DFT results

Formula & Space group & Case & Functional & Remark & Result & observed \\
\hline
TlCu3O2 & R-3m & - & SevenNet-l3i5 (machine-learned potential) & without LO-TO splitting & top zone-centre optical mode 551 1/cm & - \\
cubic HfO2 & #225 & - & DFT-PBE & - & hole effective mass (harmonic mean over directions) 0.723 m_0; Voigt–Reuss–Hill shear modulus 113.0 GPa; polycrystalline Young's modulus (Hill) 295.0 GPa; elastic stiffness constant C11 563.8 GPa; elastic stiffness constant C12 96.22 GPa & HfO2 (P21/c): shear modulus 109.2 GPa (powder, sonic resonance at room temperature); HfO2 (monoclinic, P21/c): Young's modulus 240 GPa (298 K) \\
WMo3S4Se4 & #156 & biaxially strained by -1% in the (0001) plane & MACE-MPA-0+D3(BJ) (machine-learned potential) & - & mean atomic volume 18.7 Å³/atom & - \\
InGa3As4 & #8 & biaxially strained by +1.6% in the (100) plane & DFT-PBE & - & mean atomic volume 26.0 Å³/atom & - \\
TiSO5 & #62 & +2% strain applied along the [010] axis & DFT-PBEsol & - & lattice parameter along the a axis 11.07 Å; b-axis lattice constant 5.360 Å; c-axis length 6.548 Å; crystallographic density Dx 2.735 g cm⁻³; mean distance to the closest neighbouring atom 1.563 Å; shortest O–neighbor distance in the first coordination shell 1.463 Å & TiSO5 (Pnma): a = 10.953, b = 5.152, c = 6.426 Å (298 K, diffraction, on the paper's own axes); unstrained TiSO5 (orthorhombic, Pmn21): density 2.96 g/cm³ \\
Fe4CoPt2Ni & Amm2 & +5.4% shear strain between [001] and [010] & PET-OMat-S (machine-learned potential) & - & strain energy 13.23 meV atom⁻¹; shear stress 6.660 GPa & - \\
MoTiN2 & P-6m2 & - & PET-MAD-S 1.6 (machine-learned potential) & - & mean atomic volume 9.6 Å³/atom & - \\
W2S3Se & #156 & P = 4.5 GPa & GFN1-xTB (tight binding) & - & mean atomic volume 16.4 Å³/atom & - \\
Li2ClBr & #156 & biaxially strained by -1% in the (0001) plane & DFT-PBEsol & - & mean atomic volume 22.1 Å³/atom & - \\
Hf6TaC7 & #12 & - & RPBE & doubtful: it includes the strain energy of another functional's geometry & ΔEf -0.95 eV atom⁻¹ & - \\
LaFeS3 & #221 & - & revPBE & - & density of electronic states g(E) within roughly 0.2 eV on either side of the Fermi level 0.743 states/eV per atom; spin polarization near EF -69.14 %; largest atomic spin magnetic moment 2.481 μB & - \\
BaTl2 & #194 & - & DFT (LDA) & doubtful & density of electronic states g(E) within roughly 0.2 eV on either side of the Fermi level 0.163 states/eV per atom & - \\
Fe5Co2 & #69 & biaxially strained by +0.8% in the (001) plane & DFT-PBEsol & - & mean atomic volume 11.1 Å³/atom & - \\
GeP & - & free-standing 2D crystal, strained +0.5% along both in-plane axes & DFT (r2SCAN) & - & EA 3.99 eV & - \\
Tl2CS & #166 & - & RPBE & - & DOS at the Fermi level 0.537 states/eV per atom; average Fermi velocity 5.994 10⁵ m/s & - \\
Sr2HfTiO6 & #25 & biaxially strained by +3% in the (001) plane & DFT (r2SCAN) & - & mean atomic volume 13.6 Å³/atom & - \\
TiNbO4 & #65 & - & AM05 & - & density of electronic states g(E) within roughly 0.2 eV on either side of the Fermi level 0.594 states/eV per atom & - \\
InBiPBr & - & free-standing 2D crystal, strained +4% along both in-plane axes & DFT-PBE & - & strain energy 18.46 meV atom⁻¹; mean in-plane 2D stress (positive = tensile) 1.924 N/m & - \\
LiEuHfWO6 & #216 & - & DFT-PBEsol & - & magnetic moment per atom 0.69 μB per atom & - \\
Li2La & #227 & - & SevenNet-l3i5 (machine-learned potential) & - & incompressibility 24 GPa & - \\
cubic perovskite BaTiO3 & - & Pmmm prior to relaxation & DFT (r2SCAN) & - & structural energy difference relative to the Pm-3m form 0.00 meV atom⁻¹ & - \\
Na6Ti2CrF18 & #150 & - & PBE+U & - & ΔEf -3.32 eV atom⁻¹ & - \\
greenockite (CdS) & - & - & WC & - & computed energy band gap 1.04 eV & band gap 2.4 eV (greenockite) \\
In2GaP3 & #8 & with the lattice vectors of In2GaAs3 & DFT-PBEsol & - & mean distance to the closest neighbouring atom 2.528 Å; mean distance between the phosphorus site and the 4 closest atoms 2.578 Å & - \\